Q: What does LAK give for beta-hafnium?
A: The cell volume per atom is 23.5 Å³/atom.
Experimentally, Hf (P63/mmc) has a volume of 22.35 Å³/atom (diffraction).